Simulation summary

Experiment gives InN (P63mc) a bulk modulus of 126 GPa (powder). At the r2SCAN+rVV10 level, zincblende InN shows a bulk modulus of 143 GPa.
According to r2SCAN+rVV10, Li5Ir4F (lithium iridium fluoride) (P2/m, No. 10) has a bulk modulus of 124 GPa.
According to r2SCAN+U, ZnPt3O7 (zinc platinum oxide) (Pnma, No. 62) has a bulk modulus of 141 GPa.
At the r2SCAN level, MgZn4Be3Te8 (magnesium zinc beryllium telluride) (P1, No. 1) shows a bulk modulus of 51 GPa.
At the r2SCAN level, MgCoIrS4 (magnesium cobalt iridium sulfide) (Imma, No. 74) shows a bulk modulus of 111 GPa.
At the r2SCAN level, Sr2AuSi3 (P6/mmm) shows a bulk modulus of 70 GPa.
According to r2SCAN, SrGe2O5 (Cmce, No. 64) has a bulk modulus of 123 GPa.
At the r2SCAN level, ZrNbN (zirconium niobium nitride) (P4/mmm, No. 123) shows a bulk modulus of 222 GPa.
At the r2SCAN+U level, MgNiO2 (magnesium nickel oxide) (P4_2/mmc, No. 131) shows a bulk modulus of 189 GPa.
At the r2SCAN+rVV10 level, Cs3AsTe3 (R3m, No. 160) shows a bulk modulus of 14 GPa.
According to r2SCAN, Li2BC5 (Cmcm, No. 63) has a bulk modulus of 175 GPa.
At the PBEsol level, Ni3ZnAlGe5 (nickel zinc aluminum germanide) (Immm, No. 71) shows a bulk modulus of 123 GPa.
According to PBEsol, Na3PO4 (Pmn2_1, No. 31) has a bulk modulus of 52 GPa.
According to r2SCAN, ScHfC2 (scandium hafnium carbide) (R-3m, No. 166) has a bulk modulus of 197 GPa.
According to r2SCAN, intermetallic RbAu2In3 (P-3m1, No. 164) has a bulk modulus of 32 GPa.
According to r2SCAN+D4, Ti2Te (titanium telluride) (P4/nmm, No. 129) has a bulk modulus of 46 GPa.
At the r2SCAN level, MgAlRhO4 (Imma) shows a bulk modulus of 208 GPa.
At the r2SCAN level, Pb2TiSnO6 (lead titanium tin oxide) (P4mm, No. 99) shows a bulk modulus of 125 GPa.
According to r2SCAN, Sr2NiRh3O8 (strontium nickel rhodium oxide) (R-3m, No. 166) has a bulk modulus of 126 GPa.
According to r2SCAN, CeV4O12 (cerium vanadium oxide) (P4/nbm, No. 125) has a bulk modulus of 22 GPa.
At the r2SCAN level, tetragonal Mn2B (I4/mcm) shows a bulk modulus of 218 GPa.
According to r2SCAN+U, Ag2Zn2Fe(PO4)3 (P21) has a bulk modulus of 55 GPa.
At the r2SCAN+rVV10 level, PdBi4 (Im-3m) shows a bulk modulus of 66 GPa.
Measurements on Bi2O3 (P-421c) find a bulk modulus of 38 GPa (powder, synchrotron X-ray diffraction in a diamond anvil cell). At the PBEsol level, Bi2O3 (P-421c) shows a bulk modulus of 29 GPa.